Calculated properties

GeHf2O8Zr in I-42m by DFT-r2SCAN -> cell parameter a 4.983 angstrom, c-axis lattice parameter 10.45 angstrom, mass density 8.305 g/cm3, mean nearest-neighbor separation 1.936 angstrom
Ag8Pb in I4/mmm by BEEF-vdW -> volume per atom 19.9 Å^3/atom
Fe2CoGe in F-43m by DFT-PBEsol -> cell parameter a 5.632 angstrom, mass density 9.042 g/cm3, mean nearest-neighbor separation 2.439 angstrom, shortest bond length from Co to its first coordination sphere 2.439 angstrom, largest Co–ligand distance in the first coordination shell 2.439 angstrom; vs experimental value: a = 5.76 Å (polycrystal, 295 K, X-ray diffraction)
cobalt cyanamide in P63/mmc by DFT (LDA) -> compression modulus 208 GPa
Nb2Mo2AgCu3 in P4mm by DFT-r2SCAN -> volume per atom 15.2 Å^3/atom
bismuth iridate pyrochlore, +1.5% (111) biaxial strain by r2SCAN-L -> N(E) within ~0.4 eV of EF 0.366 states/eV per atom, energy relative to the unstrained structure 5.237 meV atom⁻¹, mean in-plane stress (negative in compression) 4.600 GPa
Co6MoPt in P4/mmm by DFT-PBEsol (remark: doubtful) -> magnetic moment per atom 0.78 μB/atom
HfTa4C4P in I4/mmm by DFT-r2SCAN -> heat of formation -0.59 eV atom⁻¹
MgMnMo2O8 in P2 by DFT-r2SCAN -> magnetic moment per atom 0.42 μB/atom
open-framework Si (Si24) in Cmcm, +1.12% shear strain between [010] and [100] by B3PW91 -> theoretical band gap 1.51 eV; vs experimental value: unstrained Si (Cmcm): band gap = 1.29 eV (powder, optical absorption edge)
BeKP in P63/mmc by DFT-r2SCAN -> directional harmonic mean hole mass ⟨1/mh*⟩⁻¹ 0.416 m₀
Br4CN2S3 in Pna21 by PET-OMAD-S+D3(BJ) (machine-learned potential) (remark: without LO-TO splitting) -> highest Γ-point phonon frequency 1330 cm-1